{"formula": "ZnPtCoTi", "sg": "F4̄3m", "xc": "PBEsol", "remark": "not the ground state", "elastic stiffness constant C12 [GPa]": 181.6, "elastic stiffness constant C44 [GPa]": 105.1, "highest spin magnetic moment among all atomic sites [μ_B]": 0.956, "polycrystalline Poisson's ratio ν (Hill average)": 0.367, "isotropic aggregate VP [km/s]": 4.893, "transverse elastic wave velocity in the polycrystal [km/s]": 2.244}
{"formula": "carbon diselenide (CSe₂)", "sg": "R3̄c", "xc": "LDA", "calculated minimum direct band gap [eV]": 2.135}
{"formula": "Na₆H₄ClF", "sg": "C2/m", "xc": "PET-MAD-S 1.6 (machine-learned potential)", "lowest ω_opt(Γ) (< 0 if imaginary) [cm-1]": 90.74}
{"formula": "chromous sulfide (CrS)", "sg": "P6₃/mmc", "measured": "CrS (phase not stated): formation enthalpy = -150.5 kJ/mol (298.15 K)", "xc": "MS0", "remark": "not the ground state; doubtful", "E_f [eV/atom]": -0.62}
{"formula": "Ta₂Sn₂O₇", "sg": "C2/m", "case": "(001)-plane biaxial strain: +1%", "measured": "unstrained Ta2Sn2O7 (Fd-3m): volume = 13.08 Å³/atom (diffraction)", "xc": "r2SCAN", "atomic volume [Å^3/atom]": 14.1}
{"formula": "NiIrFeNb", "sg": "Pmmm", "case": "(001)-plane biaxial strain: -4.5%", "xc": "LDA", "net magnetization [μ_B/atom]": 0.24}
{"formula": "Zn₂HgSnS₄", "sg": "I4̄2m", "case": "(001)-plane biaxial strain: -3%", "xc": "HSE06", "remark": "doubtful: two programs disagree under PBEsol", "electron band mass [m_0]": 0.37}
{"formula": "TlAg₂KSe₂", "sg": "P3̄m1", "xc": "HSE06", "E_f [eV/atom]": -0.57}
{"formula": "SnPt₆Co", "sg": "P4/mmm", "xc": "AM05", "net magnetization [μ_B/atom]": 0.44}
{"formula": "Ga₂In₅As₂Sb₅", "sg": "R3m", "case": "P = 3 GPa", "xc": "PBEsol", "atomic volume [Å^3/atom]": 29.4}
{"formula": "IrPd", "sg": "I41/amd", "xc": "LDA", "N(E) within ~0.2 eV of EF [states/eV per atom]": 1.077, "average band velocity magnitude at EF [10⁵ m/s]": 4.107}
{"formula": "Y₃C", "sg": "R3̄m", "case": "P = 1 GPa", "xc": "r2SCAN", "volumetric change [%]": -1.748}
{"formula": "BiSbSe₃", "sg": "Pm", "xc": "HSE06", "calculated band gap [eV]": 0.87}
{"formula": "tungsten digermanide (WGe₂)", "sg": "I4/mmm", "case": "(110)-plane biaxial strain: -1.2%", "xc": "MS-PBEl", "N(E) within ~0.2 eV of EF [states/eV per atom]": 0.233, "average band velocity magnitude at EF [10⁵ m/s]": 4.578}
{"formula": "BaHSeI", "sg": "P6₃mc", "xc": "r2SCAN", "electron band mass [m_0]": 0.71}
{"formula": "ordered Mg₀.₂₅Cd₀.₇₅Se₀.₇₅Te₀.₂₅", "sg": "Pmm2", "case": "(001)-plane biaxial strain: -1%", "xc": "HSE06", "N(E) within ~0.2 eV of EF [states/eV per atom]": 0.037}
{"formula": "CdSiN₂", "sg": "I4̄2d", "case": "(001)-plane biaxial strain: -1.2%", "xc": "HSE06", "calculated minimum direct band gap [eV]": 3.735, "orientationally averaged effective hole mass (harmonic average) [m_0]": 0.970, "total energy per atom referenced to zero strain [meV atom⁻¹]": 2.494, "mean in-plane stress σ∥ (positive = tensile) [GPa]": -2.792}
{"formula": "Ba2Cu2BiAs", "sg": "P-6m2", "case": "at 1.5 GPa", "xc": "LDA", "calculated band gap [eV]": 0.00}
{"formula": "CsSnI2Br", "sg": "Pmmm", "xc": "r2SCAN", "atomic volume [Å^3/atom]": 44.3}
{"formula": "BiPd₆Pb", "sg": "Cmmm", "case": "Cmmm site ordering", "xc": "r2SCAN", "E_f [eV/atom]": -0.28}
{"formula": "Mo3Co3Cu", "sg": "R3m", "case": "at 16 GPa", "xc": "PBEsol", "net magnetization [μ_B/atom]": 0.23}
{"formula": "Mo₃VS₇Se", "sg": "Cm", "case": "under uniaxial strain of -2% in the [001] direction", "xc": "r2SCAN", "calculated band gap [eV]": 0.00}
{"formula": "AuCdTi₄", "sg": "Pmmn", "xc": "HISS", "remark": "doubtful: it relaxed to a cell whose proportions differ from the given one's by over 8%", "atomic volume [Å^3/atom]": 17.3}
{"formula": "MgHg3S4", "sg": "R3m", "case": "+1.5% biaxial strain in the (11-20) plane", "xc": "PBEsol", "atomic volume [Å^3/atom]": 25.1}
{"formula": "Pt₃Zn₃Rh₂", "sg": "C222", "xc": "r2SCAN", "atomic volume [Å^3/atom]": 14.2}
{"formula": "C₂₀H₈N₂S₄", "sg": "P2₁", "case": "P = 1.5 GPa", "xc": "r²SCAN+D3(BJ)", "electron band mass [m_0]": 7.44}
{"formula": "Cr₂MnGeS₆", "sg": "R3", "case": "R3 ordered phase, 38% dissimilar pairs", "xc": "r²SCAN-L", "remark": "doubtful: it includes the strain energy of another functional's geometry", "ΔE relative to the R3 ordered structure (100% unlike pairs) [meV atom⁻¹]": -4.797}
{"formula": "BiCaTe₂Br", "sg": "C2/m", "xc": "MACE-MPA-0 (machine-learned potential)", "bulk modulus K [GPa]": 17}
{"formula": "Cr₈TiTaHf₂", "sg": "P4̄m2", "xc": "PBEsol", "calculated band gap [eV]": 0.00}
{"formula": "Cu₂BeGeS₄", "sg": "Fmm2", "xc": "B3PW91", "onset energy of strong light absorption (abs. coeff. 10/μm) [eV]": 2.889, "reflectance at 589 nm [%]": 22.60, "index of refraction at 589 nm": 2.812, "optical extinction coefficient at a wavelength of 589 nm": 0.036, "index of refraction at 193 nm": 2.782, "optical extinction coefficient at a wavelength of 193 nm": 1.496}
{"formula": "Ca4PtAg", "sg": "C2/c", "xc": "r2SCAN", "E_f [eV/atom]": -0.50}
{"formula": "Pt₃Fe", "sg": "R3̄m", "measured": "Pt3Fe (phase not stated): ordered moment = 3.3 μB (for Fe)", "xc": "r2SCAN", "elastic stiffness constant C12 [GPa]": 169.6, "elastic stiffness constant C13 [GPa]": 174.6, "elastic stiffness constant C33 [GPa]": 361.9, "elastic stiffness constant C44 [GPa]": 54.31, "highest spin magnetic moment among all atomic sites [μ_B]": 3.291, "polycrystalline Poisson's ratio ν (Hill average)": 0.354}